{"formula": "LuRbO2", "sg": "R-3m", "xc": "MACE-MPA-0 (machine-learned potential)", "V/N [Å³/atom]": 18.6, "experiment": "volume = 15.98 Å³/atom (diffraction)"}